Computed values

MACE-MPA-0 (machine-learned potential) predicts that Ru5Pt [Pmmn] (+0.75% biaxial strain in the (001) plane) has a volume of 14.2 Å³ per atom.

PBE+D3(BJ)-ATM predicts that tetragonal ordered Sc0.5In0.5N [P4/mmm] (uniaxial strain ∥ [001]: +1%) has a volume of 12.1 Å³ per atom.

DFT (r2SCAN) gives Pd5NiGe3 [Amm2] a volume of 14.6 Å³ per atom.

rVV10 predicts that trigonal Ge2MgO5Sn [P3m1] has a volume of 15.1 Å³ per atom.

MACE-MPA-0 (machine-learned potential) gives monoclinic N3TaV2 [Cm] a volume of 9.5 Å³ per atom.

DFT-PBE predicts that Mo2Ru3 [R-3m] (-1% biaxial strain in the (10-10) plane) has a volume of 14.5 Å³ per atom.

DFT (r2SCAN) gives hexagonal C2Mo [P6222] a volume of 8.8 Å³ per atom.

DFT-PBEsol predicts that Fe7Pt8Ni [Cmmm] (-3% biaxial strain in the (001) plane) has a volume of 12.9 Å³ per atom.

DFT-PBE gives cubic rubidium sulphide a volume of 40.1 Å³ per atom. Experiment gives it a volume of 37.31 Å³/atom (diffraction).

MACE-MPA-0 (machine-learned potential) predicts that hexagonal GeNi6SiSn [P-6] has a volume of 12.8 Å³ per atom.

MACE-MPA-0 (machine-learned potential) predicts that monoclinic Al3GaO8Zn2 [Cm] (uniaxial strain ∥ [010]: +3%) has a volume of 10.5 Å³ per atom.

PBE+U predicts that orthorhombic Ag6Eu3Pb5 [Pmmn] has a volume of 26.7 Å³ per atom.

DFT-PBEsol gives rhombohedral Ag2CMg2O [R3m] (-0.8% biaxial strain parallel to (0001)) a volume of 14.7 Å³ per atom.

SevenNet-l3i5 (machine-learned potential) gives tetragonal Co4Fe5Ni [P4/mmm] a volume of 11.3 Å³ per atom.

MACE-MPA-0 (machine-learned potential) gives orthorhombic GeIrNb [Pnma] a volume of 15.7 Å³ per atom. When GeIrNb (Pnma) is measured, the volume is 15.52 Å³/atom (diffraction).

PET-MAD-S 1.6 (machine-learned potential) predicts that tetragonal tungsten digermanide [I4/mmm] (pressure: 3 GPa) has a volume of 14.8 Å³ per atom.

DFT-PBE gives trigonal CdMgSSe [P3m1] (-2.4% biaxial strain parallel to (10-10)) a volume of 25.7 Å³ per atom.

AM05 predicts that rutile tungsten dioxide has a volume of 10.9 Å³ per atom. As measured, WO2 (P21/c) has a volume of 11.09 Å³/atom (diffraction).

PET-OMat-S (machine-learned potential) gives ZrTi3Si4 [Pm] (at 4 GPa) a volume of 15.3 Å³ per atom.

DFT-PBEsol predicts that orthorhombic PZO [Amm2] (+1% biaxial strain parallel to (010)) has a volume of 14.7 Å³ per atom. Measurements on unstrained PbZrO3 (Amm2) find a volume of 14.36 Å³/atom (diffraction).

MACE-MPA-0 (machine-learned potential) gives trigonal strontium disilicide [P-3m1] a volume of 23.3 Å³ per atom. In experiments on SrSi2 (P4332), the volume is 23.04 Å³/atom (diffraction).

SevenNet-0 (machine-learned potential) gives orthorhombic distrontium cuprate [Immm] (uniaxial strain ∥ [010]: -1.5%) a volume of 14.8 Å³ per atom. Experimentally, unstrained Sr2CuO3 (Immm) has a volume of 14.54 Å³/atom (diffraction).

PBE+D3(BJ) gives Ga2SeS [P-6m2] a volume of 22.9 Å³ per atom.

DFT-PBE gives hexagonal CdCs6NiO2 [P-6m2] a volume of 44.6 Å³ per atom.

DFT (r2SCAN) predicts that CuAu-ordered silver indium diselenide has a volume of 28.0 Å³ per atom. In experiments on AgInSe2 (I-42d), the volume is 27.27 Å³/atom (diffraction).

PET-OMAD-S (machine-learned potential) predicts that orthorhombic ordered Zr0.75Ti0.25N [Pmmm] (-1.6% biaxial strain parallel to (010)) has a volume of 10.9 Å³ per atom.

SCAN predicts that orthorhombic Hg3Sb [Pmmm] (pressure: 4 GPa) has a volume of 23.7 Å³ per atom.

PET-OMat-S (machine-learned potential) predicts that PtIrGe2 [Pmc21] (-1.6% biaxial strain in the (001) plane) has a volume of 16.1 Å³ per atom.

PET-MAD-S 1.6 (machine-learned potential) gives monoclinic C2SiW [Pm] a volume of 11.6 Å³ per atom.

DFT (r2SCAN) predicts that K6NbVSe8 [R3] has a volume of 32.0 Å³ per atom.

DFT-PBEsol predicts that AlGaP2 [P-4m2] has a volume of 20.3 Å³ per atom.

MACE-MPA-0 (machine-learned potential) predicts that monoclinic Ge2PdPt2RuSi2 [Pm] has a volume of 15.5 Å³ per atom.